Calculated properties

formula, symmetry, case, theory, remark, result, expt.
half-Heusler ScNiSb, -, at 2.5 GPa, PBEsol, -, frequency of the lowest Γ-point optical mode (negative values denote imaginary frequencies) 212.4 1/cm; mean phonon thermal conductivity κph at a temperature of 300 K 17.64 W/(m K); direction-averaged lattice contribution to the thermal conductivity at 300 K with every element isotopically pure 18.25 W/(m K), "ScNiSb (F-43m) at ambient pressure: thermal conductivity 8.1 W/(m K) (295 K, measured total)"
B2 ruthenium aluminide, "Pm-3m, No. 221", -, PBEsol, -, calculated band gap 0.0 eV, "band gap 0 eV (metallic, no gap)"
C15 TaV2, "Fd-3m, No. 227", -, r2SCAN, -, V/N 15 Å3/atom, volume 15.29 Å³/atom (diffraction)
SnHgS2, "P-4m2, No. 115", -, HSEsol, -, calculated band gap 0.5 eV, -
ScAlIn2, "P4/mmm, No. 123", -, PET-OMAD-S (machine-learned potential), -, "GH 35.35 GPa; Young's modulus (Voigt–Reuss–Hill average) 90.57 GPa; Γ-point frequency of the computational cell's topmost phonon branch 245.2 1/cm; energy of mixing ΔE_mix (reference states: ScAl3 and ScIn3, both in space group Pm-3m) 43.68 meV atom⁻¹; Poisson's ratio (Hill) 0.281; longitudinal sound speed in the polycrystalline material 4.336 km s⁻¹", -
hcp strontium, "P63/mmc, No. 194", -, PET-OMAD-S (machine-learned potential), -, elastic tensor component C44 5.99 GPa; Poisson's ratio (Hill) 0.276; longitudinal sound speed in the polycrystalline material 2.675 km s⁻¹; isotropic aggregate VS 1.489 km s⁻¹; Debye temperature derived from elastic moduli 132.2 K, "Sr (Fm-3m): Poisson's ratio 0.284, longitudinal speed of sound 2.7 km/s, transverse speed of sound 1520 m/s, or 1.52 km/s, Debye temperature 147 K (0 K, calorimetric)"
La3ScP4, "Pm-3m, No. 221", -, WC, doubtful: it includes the strain energy of another functional's geometry, "energy of mixing ΔE_mix (reference states: LaP and ScP, both in space group Fm-3m) 126.8 meV atom⁻¹", -
NaNCO, R3m, "+2% biaxial strain in the (0001) plane, other dimensions held", PBEsol, -, conduction-band effective mass 0.66 m_0, -